Simulation summary

Compound	Space group	System	Method	Remark	Maximum zone-center phonon frequency (no LO-TO splitting) [cm⁻¹]	experiment
CeGa₃B₃	R3m	-	MACE-MPA-0 (machine-learned potential)	without LO-TO splitting	997	-
Pb₃HfTi₂O₉	Cmmm	-	MACE-MPA-0 (machine-learned potential)	without LO-TO splitting	797	-
Ba₂AgSb	Fm3̄m	-	PBE	without LO-TO splitting	87	-
hexagonal Ag2O	P-3m1	+3% biaxial strain in the (0001) plane	PBEsol	without LO-TO splitting	317	unstrained Ag2O (Pn-3m): highest zone-centre phonon = 540 cm⁻¹ (powder, 300 K, far-infrared absorption)
zinc-blende BP	F-43m	-	PBEsol	without LO-TO splitting	811	highest zone-centre phonon = 794 cm⁻¹ (zinc blende, 300 K, Raman scattering)
B2 PtAl	Pm3̄m	-1.5% biaxial strain in the (001) plane	PBE	without LO-TO splitting	216	-
NaTlO	P6₃mc	+1% biaxial strain in the (0001) plane	PET-OMat-S (machine-learned potential)	without LO-TO splitting	389	-
tetragonal WSi2	I4/mmm	-	PET-OMAD-S (machine-learned potential)	without LO-TO splitting	425	WSi2 (I4/mmm): highest zone-centre phonon = 450 cm⁻¹ (film, Raman scattering)
β-Sn3N4	P63/m	-	PBE	without LO-TO splitting	729	-
PtSe2	-	sheet, -1% biaxial strain in its plane	GFN1-xTB (tight binding)	without LO-TO splitting	221	-
Cu₂InGaO₄	P6̄m2	+1.5% uniaxial strain along [0001], other dimensions held	PBE	without LO-TO splitting	661	-
2H delafossite copper indium oxide	-	-	PBEsol	without LO-TO splitting	714	CuInO2 (3-layer polytype, R-3m): highest zone-centre phonon = 678 cm⁻¹ (powder, Raman)
C11b TaNi₂	-	at 10 GPa	PBEsol	doubtful: differences from other cells or methods may come from unequal k-meshes, smearings or other settings; without LO-TO splitting	271	-
alpha-tin	Fd3̄m	-	PET-OMAD-S (machine-learned potential)	without LO-TO splitting	183	Sn (alpha (diamond cubic), Fd-3m): highest zone-centre phonon = 196.7 cm⁻¹ (film, 300 K, Raman mapping)
titanium orthosilicate (TiSiO₄)	Cmmm	+3% biaxial strain in the (001) plane, other dimensions held	PET-MAD-S 1.6 (machine-learned potential)	without LO-TO splitting	803	-
HfZrN₂	P4/mmm	+1.6% biaxial strain in the (001) plane	PET-MAD-S 1.6 (machine-learned potential)	without LO-TO splitting	500	-
Lu3NbO7	Cmcm	-	MACE-MPA-0+D3(BJ) (machine-learned potential)	without LO-TO splitting	924	-
hexagonal hafnium diboride	-	-	rev-vdW-DF2	without LO-TO splitting	805	-
Sc2InGa2N5	Immm	-	PET-MAD-S 1.6 (machine-learned potential)	without LO-TO splitting	690	-
FeRu	P4/mmm	-1% uniaxial strain along [100]	PBEsol	doubtful; without LO-TO splitting	170	-
AlGaN₂	P3m1	-2% biaxial strain in the (11-20) plane	r2SCAN+rVV10	without LO-TO splitting	751	-
SiGe	P3m1	-0.5% uniaxial strain along [1-100]	GFN1-xTB (tight binding)	without LO-TO splitting	387	Si0.5Ge0.5 (diamond-type random alloy, Fd-3m): highest zone-centre phonon = 490 cm⁻¹ (film, 300 K, Raman scattering)
Cd2SeTe	P3m1	-1.5% biaxial strain in the (11-20) plane, other dimensions held	LDA	without LO-TO splitting	193	-
PbSrHfSnO₆	Pmmm	at 6 GPa	MACE-MPA-0 (machine-learned potential)	without LO-TO splitting	815	-
Ga₂Al₃As₄P	R3m	-	SevenNet-0 (machine-learned potential)	without LO-TO splitting	392	-
matlockite-type SrFCl	-	-	PBE	without LO-TO splitting	296	-
PdAuPb₈	C222	-	PET-OMAD-S (machine-learned potential)	without LO-TO splitting	127	-
2H-indium arsenide	-	-	GFN1-xTB (tight binding)	without LO-TO splitting	232	InAs (P63mc): highest zone-centre phonon = 217.2 cm⁻¹ (nanostructure, 78 K, Raman scattering)
indium monosulfide (InS)	C2/m	+1% biaxial strain in the (001) plane	PBE+D3(BJ)	without LO-TO splitting	286	unstrained InS (Pnnm): highest zone-centre phonon = 317.6 cm⁻¹ (single crystal, 300 K, Raman scattering)
lead scandium niobate (Pb₂ScNbO₆)	Amm2	-	PBEsol	without LO-TO splitting	730	-
Ga4PAs2Sb	Cm	-	PBE	without LO-TO splitting	331	-
WMoO₆	P4/nmm	+0.5% biaxial strain in the (110) plane	PBEsol	without LO-TO splitting	1036	-